Simulation summary

1. InBiSb4Se6Te3, atomically thin sheet, both in-plane lattice constants changed by +4.8%: RPBE (remark: doubtful) electron affinity 4.8 eV
2. arsenopyrite (FeAsS): PBE (remark: doubtful) minimum distance from S to its nearest neighbors 2.190 angstrom, first-shell S bond distance (max.) 2.411 angstrom
3. ZnS (P63mc), relaxed from P63mc polymorph 1: PBEsol volume per atom 19 Å3/atom [experiment: ZnS (16-layer polytype, P63mc): volume 19.78 Å³/atom (diffraction)]
4. Ca2TiGeN4 (I-4), [100] axis strained by -3%, remaining dimensions unchanged: PBEsol average nearest-neighbor distance 1.987 angstrom, minimum distance from Ge to its nearest neighbors 1.855 angstrom, first-shell Ge bond distance (max.) 1.866 angstrom
5. PbSn (R-3m), relaxed from the CuPt structure type: r2SCAN DOS near EF (about ±0.2 eV) 0.501 states/eV per atom
6. Sn2GeSiO8 (Pmmm), sheared by +3% between the [010] and [100] axes: BLYP E_strain 3.338 meV per atom, shearing stress 3.097 GPa
7. 8H-SiC, [1-100] axis strained by +1%, remaining dimensions unchanged: HSE06@PBE computed band-gap energy 2.6 eV [experiment: unstrained SiC (8H, P63mc): band gap 2.86 eV (indirect, exciton gap)]
8. MnZrO2Br2 (Pmm2): rev-vdW-DF2 a-axis length 3.611 angstrom, unit cell dimension b 3.982 angstrom, c-axis length 8.591 angstrom, density 4.543 g/cm3, average nearest-neighbor distance 2.270 angstrom